Simulation summary

crystal & symmetry & measured & functional & result \\
\hline
Ba3InRuIrO9 & P63mc & - & DFT-r2SCAN & magnetization M 0.00 Bohr magnetons per atom \\
Ni₂PtGa & P4/mmm, #123 & - & DFT-r2SCAN & mean atoms-in-molecules (AIM) basin volume for Ni 10.9 Å^3; mean atoms-in-molecules (AIM) basin volume for Pt 17.6 Å^3; mean atoms-in-molecules (AIM) basin volume for Ga 10.6 Å^3 \\
Ag₆TaF₁₂ & R3̄, #148 & - & DFT-r2SCAN & nearest-neighbour Ta–F distance 1.91 Å; nearest-neighbour Ag–F distance 2.21 Å \\
Hf₂TiP₂ & P4/mbm, #127 & - & DFT-r2SCAN & EFG Vzz (Hf) 7.55 ×10²¹ V/m²; (Vxx − Vyy)/Vzz at the Hf site 0.17; absolute value of the nuclear quadrupole coupling constant of hafnium 615 MHz; highest nuclear quadrupole resonance frequency of hafnium 131 MHz; EFG Vzz (Ti) -3.62 ×10²¹ V/m²; (Vxx − Vyy)/Vzz at the Ti site 0.00 \\
Sb₂CNH₃F₁₄ & P2₁/m, #11 & - & r²SCAN+rVV10 shifted to the HSE06 gap & direct absorption edge (α = 1 μm⁻¹) 7.64 eV; calculated absorption edge offset above Eg 0.42 eV; direct absorption edge (α = 10 μm⁻¹) 7.94 eV; absorption coefficient at 589 nm from direct transitions 0.00 per μm; ideal solar conversion efficiency of a 0.5 micron thick PV cell without phonon-assisted absorption 0.0 % \\
Y₅ScAu₆ & Immm, #71 & - & DFT-r2SCAN & stiffness coefficient c11 138 GPa; stiffness coefficient c12 78.7 GPa; stiffness coefficient c13 73.0 GPa; stiffness coefficient c22 138 GPa; stiffness coefficient c23 77.6 GPa; stiffness coefficient c33 133 GPa \\
Pd3AuSn & C2/c & - & DFT-r2SCAN & reflectivity at 450 nm 48 %; reflectivity at 550 nm 56 %; reflectivity at 633 nm 59 %; reflectivity at 650 nm 59 % \\
ThGa₂ & I4₁/amd, #141 & volume 22.10 Å³/atom (diffraction) & DFT-r2SCAN & average volume per atom 22.2 Å^3/atom \\
CaCu₂ZnAl & Imm2, #44 & - & DFT-r2SCAN & interband contribution to ε2 at 0.5 eV 55; interband contribution to ε2 at 0.75 eV 47; interband contribution to ε2 at 1 eV 26; interband contribution to ε2 at 1.25 eV 30; interband contribution to ε2 at 1.5 eV 19; interband contribution to ε2 at 2 eV 11 \\
TaW₂Se₂S₄ & P3m1, #156 & - & r²SCAN+rVV10 & density of states at the Fermi level with spin-orbit coupling 0.15 per eV per atom \\
YRuIrSi2 & I-4m2 & - & DFT-r2SCAN & EFG Vzz (Si) 1.17 ×10²¹ V/m²; (Vxx − Vyy)/Vzz at the Si site 0.62 \\
CsCuRuF₆ & C2/c, #15 & - & r²SCAN shifted to the HSE06 gap & calculated absorption edge offset above Eg 0.03 eV; direct absorption edge (α = 10 μm⁻¹) 2.38 eV; absorption coefficient at 589 nm from direct transitions 0.00 per μm; ideal solar conversion efficiency of a 0.5 micron thick PV cell without phonon-assisted absorption 14.5 % \\
platinum(IV) pyrophosphate & P2₁/c, #14 & - & r²SCAN + SOC & spin splitting ΔEVB 0.00 meV; valence-band spin-splitting strength αv 0.00 eV Å; conduction-band spin splitting 0.00 meV; conduction-band spin-splitting coefficient α 0.00 eV Å \\
Sr₃Pd₄Al₄ & Immm, #71 & - & DFT-r2SCAN & unscreened plasma energy of the conduction electrons 3.89 eV; lowest bare plasma energy over all polarisations 3.30 eV; lowest volume plasmon energy Ep 12.50 eV; localized surface plasmon resonance quality factor −ε1/ε2 at 633 nm 0.52; percentage of solar radiation absorbed by an opaque slab 40 %; daylight transmission at 10 nm thickness 38 % \\
Na₃MoO₄F & Pnma, #62 & - & DFT-r2SCAN & mean atoms-in-molecules (AIM) basin volume for Na 8.5 Å^3; mean atoms-in-molecules (AIM) basin volume for Mo 11.6 Å^3; mean atoms-in-molecules (AIM) basin volume for O 20.2 Å^3; mean atoms-in-molecules (AIM) basin volume for F 14.9 Å^3 \\
BaPb₂O₂Te & P2₁/m, #11 & - & r²SCAN+rVV10 & energy above hull (E_hull) 0.0 meV atom⁻¹; cohesive energy (E_coh) 4.39 eV atom⁻¹; crystal density 7.51 g/cm3; E_form (SOC) -1.558 eV atom⁻¹ \\
Dy₂Co(SO₄)₂(TeO₃)₂ & P1̄, #2 & - & r²SCAN+U & bulk modulus divided by modulus of rigidity 1.65; longitudinal speed of sound 4.11 km/s; transverse elastic wave velocity vt 2.38 km/s; mean acoustic wave velocity 2.64 km/s; ΘD 330 K; amorphous limit of the lattice thermal conductivity 0.87 W/(m·K) \\
CaPd₃P₂ & C2/m, #12 & - & DFT-r2SCAN & average QTAIM charge of Ca 1.44 e; average QTAIM charge of Pd -0.20 e; average QTAIM charge of P -0.43 e \\
ordered VI₀.₅Br₁.₅ & C2/m, #12 & - & r²SCAN+U+rVV10 shifted to the HSE06 gap & direct absorption edge (α = 1 μm⁻¹) 4.01 eV; calculated absorption edge offset above Eg 0.16 eV; direct absorption edge (α = 10 μm⁻¹) 5.32 eV; absorption coefficient at 589 nm from direct transitions 0.00 per μm; ideal solar conversion efficiency of a 0.5 micron thick PV cell without phonon-assisted absorption 0.0 % \\
La6YTe8 & Fm-3m & - & r²SCAN+rVV10 & N_5d(EF) of La in states/(eV·La atom) 0.80; N_4f(EF) of La in states/(eV·La atom) 0.19; N_4d(EF) of Y in states/(eV·Y atom) 1.04; N_5s(EF) of Te in states/(eV·Te atom) 0.002; N_5p(EF) of Te in states/(eV·Te atom) 0.062 \\
C₇H₄N₂O₂ & P2₁2₁2₁, #19 & - & DFT-HSE06 & calculated smallest valence-to-conduction band separation at the same k-point 3.74 eV; calculated band gap including spin-orbit coupling 3.74 eV \\
Ba2PdCu3Sn4 & P-4m2 & - & DFT-r2SCAN & absolute value of the nuclear quadrupole coupling constant of palladium 59.1 MHz; highest nuclear quadrupole resonance frequency of palladium 17.7 MHz \\
Ni7GaSb2As2 & I4/mmm & - & DFT-r2SCAN & width of the hyperbolic frequency range 0.00 eV; average interband contribution to Im(ε) in the 800–2500 nm range 51 \\
Li₂Sc₂ZrSe₆ & C2/m, #12 & - & DFT-HSE06 & calculated smallest valence-to-conduction band separation at the same k-point 2.35 eV; calculated band gap including spin-orbit coupling 1.46 eV; calculated minimum direct band gap with spin-orbit coupling 2.32 eV \\
trizinc tellurate & P2₁/c, #14 & - & r²SCAN shifted to the HSE06 gap & direct absorption edge (α = 1 μm⁻¹) 3.90 eV; calculated absorption edge offset above Eg 0.68 eV; direct absorption edge (α = 10 μm⁻¹) 4.56 eV; absorption coefficient at 589 nm from direct transitions 0.00 per μm; ideal solar conversion efficiency of a 0.5 micron thick PV cell without phonon-assisted absorption 0.4 % \\
Ba₂Zn₂Sb₂O & P6₃/mmc, #194 & - & r²SCAN+rVV10 & average volume per atom 26.1 Å^3/atom \\
Mg₂Al₃VS₈ & R3̄m, #166 & - & DFT-r2SCAN & valence-band separation Ev1 − Ev2 within the VBM spin channel 0.00 eV \\
C₇H₁₂Ag₃N₃O₆S & P1̄, #2 & - & r²SCAN+rVV10 & electron DOS mass mde 5.9 m_0; Nc at 300 K 3.6e+20 cm^-3; energy difference between the first and second conduction bands 0.03 eV; mh* 2.9 m_0; density of states effective mass of holes 3.7 m_0; effective density of states in the valence band at 300 K 1.8e+20 cm^-3 \\
CsRbMnF₅ & Pmmm, #47 & - & r²SCAN+U & nearest-neighbour Mn–F distance 1.87 Å; nearest-neighbour Rb–F distance 2.99 Å; nearest-neighbour Cs–F distance 3.13 Å \\
BaPt₂ZnSn & I4̄m2, #119 & - & DFT-r2SCAN & formation energy -0.74 eV atom⁻¹ \\
V₂OF₅ & C2, #5 & - & r²SCAN+U & formation energy -3.04 eV atom⁻¹ \\
CuHgF₄ & I4/mcm, #140 & - & r²SCAN shifted to the HSE06 gap & static index of refraction (electronic only) 1.68; clamped-ion dielectric permittivity ε(∞) 2.81; index of refraction at 589 nm 1.70; optical anisotropy Δn in the long-wavelength limit 0.031; double refraction for 589 nm light 0.036; reciprocal dispersive power 39 \\